Task: estimate the LDA result for a silicon substitutional on germanium in Ge1 Mo1 O8 Y2 (I-4) (on 1 of 4 sublattice sites).
Answer: computed widest gap near the Fermi level 2.313 eV and computed gap between filled and empty levels 2.313 eV

Task: estimate the LDA+U result for NaCaVO4 (Cmcm).
Answer: computed widest gap near the Fermi level 3.826 eV and computed gap between filled and empty levels 3.826 eV

Q: What does DD-RSH-CAM give for a neutral vacant fluorine site in Cl2 F1 Rb1 (P4/mmm) (32-atom host supercell)?
A: The computed widest gap near the Fermi level is 4.826 eV, the computed gap between filled and empty levels is 4.826 eV, the net spin moment of the cell is 1 μB and the largest spin moment on one atom is 0.542 μB.

Q: What does HSE06 give for ordered BaAgAs0.5Sb0.5 (P-6m2)?
A: The computed widest gap near the Fermi level is 0.397 eV and the computed gap between filled and empty levels is 0.397 eV.

Q: What does HSEsol give for Al2CS (P-4m2)?
A: The computed widest gap near the Fermi level is 1.124 eV and the computed gap between filled and empty levels is 1.124 eV.

Q: What does HSE06 give for an iodine substitutional on tellurium in H2 Hf1 Te1 (R3m) (on 1 of 16 sublattice sites)?
A: The computed widest gap near the Fermi level is 0.805 eV and the computed gap between filled and empty levels is 0.000 eV.

Task: estimate the HISS result for neutral antisite arsenic on the gallium sublattice (next to 2 As and 2 P) in As2 Ga3 P1 (C222_1) (24-atom host supercell).
Answer: computed widest gap near the Fermi level 0.219 eV and computed gap between filled and empty levels 0.167 eV

Task: estimate the HSE06 result for Cd5ZnS2Se4 (Cm).
Answer: computed widest gap near the Fermi level 1.773 eV and computed gap between filled and empty levels 1.773 eV

Task: estimate the r²SCAN result for a gallium substitutional on beryllium in Ba1 Be1 H1 P1 (P3m1) (on 1 of 9 sublattice sites).
Answer: computed widest gap near the Fermi level 1.329 eV and computed gap between filled and empty levels 0.000 eV

Q: What does rev-vdW-DF2 give for lead tetraborate (Pmn2_1)?
A: The computed widest gap near the Fermi level is 4.226 eV and the computed gap between filled and empty levels is 4.226 eV.

Q: What does HSE06 give for a neutral H interstitial in Ag2GaAlO4 (I-4) (32-atom cell)?
A: The computed widest gap near the Fermi level is 1.682 eV and the computed gap between filled and empty levels is 0.000 eV.

Task: estimate the WC result for a gallium substitutional on palladium (site 2 of 2) in Ba2 Ca1 O6 Pd3 (Fmmm) (on 1 of 6 sublattice sites) (remark: doubtful).
Answer: computed widest gap near the Fermi level 0.943 eV

When undoped As2 In3 P1 (alloy, F-43m) is measured, the band gap is 0.7 eV (0 K, transmission edge and photoluminescence).
Task: estimate the HSE06 result for neutral interstitial indium in As2 In3 P1 (Cm) (36-atom host supercell).
Answer: computed widest gap near the Fermi level 0.341 eV and computed gap between filled and empty levels 0.000 eV

Experimentally, In0.5Ga0.5N (alloy, wurtzite, P63mc) has a band gap of 1.75 eV (film, 295 K, optical absorption).
Q: What does DD-RSH-CAM give for an arsenic substitutional on nitrogen (site 8 of 8) in ordered In0.5Ga0.5N (Cm) (on 1 of 16 sublattice sites)?
A: The computed widest gap near the Fermi level is 0.837 eV and the computed gap between filled and empty levels is 0.837 eV.

Task: estimate the HSE06 result for a rhenium substitutional on tantalum in Ba3 O9 Sr1 Ta2 (P-3m1) (on 1 of 4 sublattice sites).
Answer: computed widest gap near the Fermi level 1.836 eV, computed gap between filled and empty levels 0.717 eV, net spin moment of the cell 1.997 μB and largest spin moment on one atom 1.573 μB

Q: What does HSE06 give for a vanadium substitutional on titanium in C4 Hf2 Si1 Ti1 (P3m1) (on 1 of 4 sublattice sites)?
A: The computed widest gap near the Fermi level is 1.385 eV, the computed gap between filled and empty levels is 0.000 eV and the largest spin moment on one atom is 0.105 μB.

Q: What does MN12-SX give for a tellurium substitutional on arsenic in As1 Ba1 O5 Pd1 (C2/c) (on 1 of 4 sublattice sites)?
A: The computed widest gap near the Fermi level is 1.139 eV and the computed gap between filled and empty levels is 0.000 eV.

In the lab, undoped AgCd2GaS4 (orthorhombic, Pmn21) shows an optical gap of 2.15 eV (300 K).
Task: estimate the TPSS result for Bi substituting for S (site 3 of 3) in AgCd2GaS4 (Pmn21) (1 in 16).
Answer: computed widest gap near the Fermi level 0.285 eV and computed gap between filled and empty levels 0.285 eV

In experiments on PbO2 (β, P42/mnm), the optical gap is 1.7 eV.
Q: What does HSE06 give for alpha-PbO2 (Pbcn)?
A: The computed widest gap near the Fermi level is 0.214 eV and the computed gap between filled and empty levels is 0.214 eV.

Task: estimate the HSE06 result for Cl substituting for Ge (site 2 of 2) in 4H-Ge (P63/mmc) (1 in 72) (remark: doubtful).
Answer: computed widest gap near the Fermi level 0.543 eV and computed gap between filled and empty levels 0.000 eV

Q: What does DD-RSH-CAM give for In1 Si1 Te3 (P-31m)?
A: The computed widest gap near the Fermi level is 1.069 eV and the computed gap between filled and empty levels is 1.069 eV.

Q: What does HSE06 give for P substituting for S (next to 1 Mn and 2 Ni) in a sheet of MnNiS4 (1 in 24) (remark: doubtful)?
A: The computed widest gap near the Fermi level is 0.524 eV and the computed gap between filled and empty levels is 0.524 eV.

Task: estimate the r²SCAN result for ordered Sc0.25In0.5Al0.25N (P2/m).
Answer: computed widest gap near the Fermi level 1.449 eV and computed gap between filled and empty levels 1.449 eV

Task: estimate the HSE06 result for a neutral vacant titanium site in Ag2 K2 Se4 Ti1 (C222) (36-atom host supercell) (remark: doubtful: the moment doesn't fit the electron count, so bands are partly filled on this k-mesh).
Answer: computed widest gap near the Fermi level 1.419 eV, computed gap between filled and empty levels 0.000 eV, net spin moment of the cell 3.5 μB and largest spin moment on one atom 0.494 μB

In the lab, undoped AgAlTe2 (chalcopyrite, I-42d) shows a band gap of 2.27 eV (300 K).
Q: What does GGA-PBEsol give for As substituting for Al in AgAlTe2 (I-42d) (1 in 8)?
A: The computed widest gap near the Fermi level is 1.011 eV and the computed gap between filled and empty levels is 1.011 eV.

Task: estimate the GAM result for ordered ZnS0.25Se0.75 (P-43m).
Answer: computed widest gap near the Fermi level 1.419 eV and computed gap between filled and empty levels 1.419 eV

Q: What does LDA give for a neutral vacant arsenic site (next to 1 B) in Al2 As3 B1 (Imm2) (30-atom host supercell)?
A: The computed widest gap near the Fermi level is 0.684 eV and the computed gap between filled and empty levels is 0.000 eV.

As measured, GaP (P63mc) has a band gap of 2.19 eV (nanostructure, film, 10 K, photoluminescence excitation).
Q: What does LDA give for a niobium substitutional on gallium in wurtzite gallium phosphide (on 1 of 18 sublattice sites) (remark: doubtful)?
A: The computed widest gap near the Fermi level is 0.541 eV.

Measurements on BaF2 (Fm-3m) find a band gap of 10.59 eV (fluorite, low temperature).
Q: What does HSE06 give for frankdicksonite (barium fluoride)?
A: The computed widest gap near the Fermi level is 8.766 eV and the computed gap between filled and empty levels is 8.766 eV.

Task: estimate the HISS result for a neutral vacant cadmium site (next to 2 S and 2 Se) in ordered CdS0.75Se0.25 (P-4m2) (32-atom host supercell) (remark: doubtful: the moment doesn't fit the electron count, so bands are partly filled on this k-mesh).
Answer: computed widest gap near the Fermi level 1.536 eV, computed gap between filled and empty levels 0.000 eV, net spin moment of the cell 1.25 μB and largest spin moment on one atom 0.393 μB

Task: estimate the HSEsol result for a boron substitutional on carbon (site 2 of 2) in C4 N4 Pt1 Rb2 (C2/c) (on 1 of 16 sublattice sites).
Answer: computed widest gap near the Fermi level 1.642 eV, computed gap between filled and empty levels 1.582 eV, net spin moment of the cell 1 μB and largest spin moment on one atom 0.385 μB

Experimentally, In0.5Ga0.5Sb (alloy, F-43m) has a band gap of 0.43 eV.
Task: estimate the HSE06 result for chalcopyrite In0.5Ga0.5Sb.
Answer: computed widest gap near the Fermi level 0.450 eV and computed gap between filled and empty levels 0.450 eV